DFT results

SevenNet-0 (machine-learned potential) predicts that wolframite-type GaTaO4 (P2/c) has a bulk modulus of 185 GPa.
HSE06 predicts that a (010) slab of GaAuSe₂ (Pna2₁) (4.3 Å film) has a calculated smallest direct gap of 2.849 eV.
PBEsol gives a (100) slab of Cu₂Ge (P4/nmm) (9.2 Å film) a work function of 4.71 eV.
HSE06+D3 gives a sheet of Mo2S3Se (Pmc21) (2 layers) (remark: doubtful) an electron affinity of 4.54 eV.
HSE06 gives Bi substituting for Te in AgInTe2 (I-42d) (1 in 16) a calculated widest gap near the Fermi level of 0.498 eV, a calculated gap between filled and empty levels of 0.498 eV, a net spin moment of the cell of 1 μB and a largest spin moment on one atom of 0.332 μB. Experiment gives undoped AgInTe2 (I-42d) a band gap of 0.95 eV (photoconductivity).
SCAN+rVV10 gives AlTiO₃ (Pnma) (remark: doubtful: it includes the strain energy of another functional's geometry) an energy of mixing from Al2O3 and Ti2O3 in the Pbcn structure of 18.93 meV/atom.
HISS gives a (001) slab of GaYF₆ (Fm-3m) (12.2 Å film) a calculated smallest direct gap of 8.449 eV.
r2SCAN predicts that a neutral aluminum monovacancy (V_{Al}) (next to 4 Al, 2 Ir and 8 Sc) in Al₃IrSc₄ (Pmmm) (32-atom cell, from the pure elements) has a defect formation energy of 1.28 eV.
r2SCAN gives a niobium substitutional on molybdenum (Nb_{Mo}) in Al₄Ni₂MoTi (Pmm2) (1 in 4) a density of states within about 0.4 eV of the Fermi level of 0.648 states/eV per atom.
r2SCAN predicts that a neutral manganese-on-germanium antisite (Mn_{Ge}) in Mn₃Ge (I4/mmm) (32-atom cell, Mn-rich) has a defect formation energy of 0.42 eV.
PET-MAD-S 1.6 (machine-learned potential) predicts that a (010) slab of WGeAs (C2/m) (4.9 Å film) has a surface energy of 1.66 J/m².
r2SCAN gives Sn₂Pd₈Pt (Immm) an energy of formation of -0.34 eV per atom.
PBEsol predicts that the (100) surface of TaNi5 (Cmmm) (9.0 Å film) has a surface energy of 2.79 J/m².
HISS predicts that a thin (001)-oriented layer of CuAg₄ (about 11 Å thick ({103} on the underlying tetragonal axes), with Pd for the outermost Ag) has a work function of 4.67 eV.
SOGGA gives a (110) slab of AlFeMnW (F-43m) (6.2 Å film) a net moment of 0.45 μB per atom.
PBEsol gives Cu₂MgBa (R-3m) a density of states within about 0.2 eV of the Fermi level of 0.565 states/eV per atom, a mean Fermi velocity of 5.249 10⁵ m/s, a shear modulus (Hill average) of 16.13 GPa, a Young's modulus (Hill average) of 42.71 GPa, an elastic constant C11 of 78.62 GPa and an elastic constant C12 of 43.89 GPa.